| Crystal | Symmetry | System | Theory | Remark | Result | experiment |
|---|---|---|---|---|---|---|
| NbPd2 | C2/m | - | vdW-DF3-opt2 | - | DOS near E_F (about ±0.4 eV) 0.640 states/eV per atom | - |
| MgSb4O8 | P-1 | on the lattice of MgBi4O8 | HSE06 | - | calculated E_g (direct) 2.868 eV | - |
| Ca3AtI5 | R3 | - | r2SCAN+D3(BJ) | - | average electron effective mass 0.73 m_e | - |
| BaNiO3 | P63mc | - | HSE06 | - | calculated band gap E_g 3.16 eV | - |
| InAl2GaAs2Sb2 | Pm | biaxially strained by +1.5% in the (010) plane | HSE06 | - | calculated E_g (direct) 0.612 eV; strain energy 4.787 meV atom⁻¹; mean in-plane normal stress in the tension-positive convention 1.850 GPa | - |
| CuSnBiTe | R3m | - | r2SCAN | - | formation enthalpy -0.03 eV atom⁻¹ | - |
| Nb4WC2N3 | P-6m2 | - | r2SCAN | - | DOS near E_F (about ±0.2 eV) 0.345 states/eV per atom | - |
| K2ZrClI3Br2 | Cm | - | LDA | - | average electron effective mass 1.04 m_e | - |
| Sr2IrH5 | I4mm | - | SCAN | - | calculated band gap E_g 0.75 eV | - |
| PdSe2 | P21/c | biaxially strained by -1% in the (001) plane | r2SCAN+rVV10 | without LO-TO splitting | highest optical phonon frequency at Γ 262 1/cm | unstrained PdSe2 (orthorhombic puckered pentagonal layered, Pbca): highest zone-centre phonon 271.5 cm⁻¹ (300 K, Raman) |
| AlB3P2As2 | P3m1 | biaxially strained by -1% in the (0001) plane | LDA | - | DOS near E_F (about ±0.2 eV) 0.237 states/eV per atom; strain energy 2.489 meV atom⁻¹; mean in-plane normal stress in the tension-positive convention -1.883 GPa | - |
| Zr2TiVAs2 | Immm | - | HSE06 | doubtful | enthalpy of mixing ΔH_mix from the I4/mmm end members ZrTiAs and ZrVAs -29.14 meV atom⁻¹ | - |
| InAl3Se4 | P63mc | - | r2SCAN+D3(BJ) | without LO-TO splitting | highest optical phonon frequency at Γ 457 1/cm | - |
| Ba2SrAs2 | P-3m1 | - | MACE-MPA-0 (machine-learned potential) | - | volume 37.1 Å^3/atom | - |
| WP2 | C2/m | uniaxial strain ∥ [100]: +1.5% | LDA | - | calculated band gap E_g 0.00 eV | unstrained WP2 (Cmc21): band gap 0 eV (a metal, no gap) |
| CaHfIr | P4/nmm | - | PBEsol | without LO-TO splitting | highest optical phonon frequency at Γ 189 1/cm | - |
| Nb | Im-3m | biaxially strained by -2% in the (001) plane | SevenNet-0 (machine-learned potential) | - | volume 18.1 Å^3/atom | unstrained Nb (Im-3m): volume 18.07 Å³/atom (diffraction) |
| VW | Fd-3m | - | r2SCAN | - | density 13.37 g cm⁻³; avg. NN distance r_NN 2.665 Å; unit-cell edge length a 6.156 Å; shortest W nearest-neighbor distance 2.665 Å | - |
| InGa2Te2Se | Cm | biaxially strained by -3% in the (001) plane | rVV10 | without LO-TO splitting | highest optical phonon frequency at Γ 264 1/cm | - |
| AcScWO6 | P312 | - | r2SCAN+D3(BJ) | - | harmonic mean of the directional hole effective masses 0.980 m_e | - |
| RbSe3Br | R3m | - | LDA | without LO-TO splitting | highest optical phonon frequency at Γ 290 1/cm | - |
| Hf3Ru2Co | P4/mmm | - | r2SCAN | - | formation enthalpy -0.65 eV atom⁻¹ | - |
| Ti4Pt4GeSi3 | I-42m | - | PET-OMAD-S (machine-learned potential) | - | volume 16.8 Å^3/atom | - |
| ZrTiS4 | P-1 | - | r2SCAN | - | average bond length from Zr to its 7 closest atoms 2.608 Å | - |
| BaSrPt2Ge6 | Amm2 | - | SOGGA | - | volume 20.4 Å^3/atom | - |
| Fr2AsOF5 | I4mm | - | r2SCAN+D3(BJ) | - | one-third of the trace of the high-frequency dielectric tensor 2.169; orientationally averaged refractive index in the long-wavelength limit 1.473; birefringence (n_e − n_o) 0.002 | - |
| Li2MgBr4 | Cmmm | - | WC | - | volume 23.2 Å^3/atom | - |
| ZnCdSb4 | Pc | - | PBEsol | - | formation enthalpy 0.04 eV atom⁻¹ | - |
| Ti2ZrVGe2 | P-4m2 | (001) in-plane biaxial strain of -1.5%, no out-of-plane cell relaxation | PET-OMat-S (machine-learned potential) | without LO-TO splitting | highest optical phonon frequency at Γ 335 1/cm | - |
| Ba2SeTe | P4/mmm | - | HSE06 | - | volume 40.3 Å^3/atom | - |
| TaNb3C2Sb2 | P3m1 | - | PBEsol | - | DOS near E_F (about ±0.2 eV) 0.543 states/eV per atom; G_VRH 85.20 GPa; aggregate Young's modulus Y (VRH) 222.6 GPa; elastic stiffness coefficient c11 272.9 GPa; elastic stiffness coefficient c12 124.7 GPa; elastic stiffness coefficient c13 161.8 GPa | - |
| Ca2La2CuAgP4 | Cm | - | MACE-MPA-0 (machine-learned potential) | - | lowest optical-branch frequency at the BZ center (negative for an imaginary mode) 65.45 1/cm | - |